Simulation summary

Formula & Symmetry & Case & Functional & Remark & Result & experiment \\
\hline
Pt$_{2}$BrCl$_{5}$I$_{2}$ & Cm & - & r2SCAN+D3(BJ) & doubtful & mean atomic volume 25.7 A^3/atom & - \\
InLiNa$_{2}$Br$_{6}$ & R3 & - & PET-MAD-S 1.6 (machine-learned potential) & - & elastic constant C$_{44}$ 5.40 GPa; isotropic Poisson ratio (VRH) 0.254; isotropic aggregate V$_{P}$ 2.519 km s⁻¹; transverse acoustic velocity v$_{T}$ in polycrystalline form 1.447 km s⁻¹; elastic-constant Debye temperature T$_{D}$ 155.0 K & - \\
InAl$_{2}$P$_{2}$Bi & Cm & - & DFT (LDA) & - & G$_{Hill}$ 34.11 GPa; Hill-averaged Young's modulus 87.57 GPa; isotropic Poisson ratio (VRH) 0.283; isotropic aggregate V$_{P}$ 4.779 km s⁻¹; transverse acoustic velocity v$_{T}$ in polycrystalline form 2.627 km s⁻¹ & - \\
AgCuTi$_{4}$ & Cmmm & - & HISS+SOC & - & DOS near E$_{F}$ (about ±0.2 eV) 0.302 states/eV per atom & - \\
ordered CdSe$_{0.4}$Te$_{0.6}$ & R3m & - & DFT (r2SCAN) & - & mean atomic volume 32.6 A^3/atom & - \\
Be$_{4}$SO$_{3}$ & Amm2 & (001) biaxial strain, ε = +1% & DFT (r2SCAN) & - & length of lattice vector a 2.924 angstrom; unit cell dimension b 6.752 angstrom; c-axis lattice parameter 7.308 angstrom; volumetric mass density 2.672 g/cm3; mean distance to the closest neighbouring atom 1.697 angstrom; minimum first-shell coordination distance d$_{min}$ of Be 1.598 angstrom & - \\
AgSr$_{2}$Sb & R$\bar{3}$m & - & rMS-RPBEl & doubtful: the gap is so narrow that the bands may be inverted & directionally averaged hole effective mass (harmonic mean) 0.077 mₑ & - \\
Zr3InB & Pm-3m & - & DFT (LDA) & - & formation energy from the elements -0.44 eV/atom & - \\
Rh5Cd & P4/mmm & +2.4% uniaxial strain along [110] & optB86b-vdW & - & computed E$_{g}$ 0.00 eV & - \\
Ga$_{3}$InPAs$_{3}$ & R3m & uniaxial strain ε = +1% along [1$\bar{1}$00] & DFT (r2SCAN) & - & mean atomic volume 23.6 A^3/atom & - \\
SrPt4In & F-43m & - & r2SCAN-L & - & formation energy from the elements -0.66 eV/atom & - \\
copper germanium selenide & Cc & - & hybrid DFT (HSE06) & doubtful: the result may owe much to the strain of another method's geometry & computed minimum direct band gap 0.497 eV & band gap 0.81 eV (300 K, optical absorption edge) \\
MgBaSbH & P3m1 & - & PBEsol on HSE06 bands+SOC & - & μ$_{n}$ (directional avg., T = 300 K) 96.99 cm2/V·s; electron mobility perpendicular to the c axis at 300 K 117.0 cm2/V·s; c-axis electron mobility μ$_{n}$ (300 K) 57.05 cm2/V·s; one-third of the trace of the hole mobility tensor at 300 K 56.95 cm2/V·s; basal-plane hole mobility at 300 K 74.40 cm2/V·s; out-of-plane (c-axis) hole mobility at 300 K 22.03 cm2/V·s & - \\
H$_{6}$O$_{2}$ICl & R3m & (0001) biaxial strain, ε = -3% & DFT (LDA) & doubtful: it relaxed to a cell whose proportions differ from the given one's by over 8%; without LO-TO splitting & highest-frequency Γ mode without LO–TO splitting 2874 1/cm & - \\
Pt$_{2}$ScLa & Amm2 & using the LaYPt$_{2}$ cell parameters & HISS & - & DOS near E$_{F}$ (about ±0.2 eV) 0.544 states/eV per atom; average band velocity magnitude at E$_{F}$ 4.729 10⁵ m/s & - \\
Sb3GaSe2S2Te2 & Cm & - & r2SCAN+D3(BJ) & - & computed E$_{g}$ 0.74 eV & - \\
CuNi & Amm2 & using the RhCu cell parameters & DFT (r2SCAN) & - & net spin moment 0.25 μB/atom & - \\
Bi4SOSe2Cl4 & Cm & +4.5% uniaxial strain along [001] & r2SCAN+D3(BJ) & - & mean atomic volume 27.7 A^3/atom & - \\
BaMg3C4N8 & R-3m & - & hybrid DFT (HSE06) & - & volumetric mass density 2.959 g/cm3; mean distance to the closest neighbouring atom 1.507 angstrom; length of lattice vector a 7.118 angstrom; c-axis lattice parameter 14.21 angstrom; average distance between Mg and its 6 nearest neighbours 2.287 angstrom; average distance between Ba and its 6 nearest neighbours 2.634 angstrom & - \\
In$_{2}$NiPd & Fm$\bar{3}$m & - & DFT (r2SCAN) & - & bulk resistivity at room temperature 10.9 uOhm cm & - \\
MoV$_{5}$ & P$\bar{3}$m1 & - & DFT-PBEsol & without LO-TO splitting & highest-frequency Γ mode without LO–TO splitting 286 1/cm & - \\
BeSrPH & P3m1 & - & PET-OMAD-S (machine-learned potential) & - & formation energy from the elements -0.78 eV/atom & - \\
IrSrAs & P6$_{3}$/mmc & - & PET-OMat-S (machine-learned potential) & - & K$_{0}$ 80 GPa & - \\
WAlO4 & C2/m & +3% shear strain between [100] and [010] & SCAN0 & - & computed E$_{g}$ 3.32 eV & - \\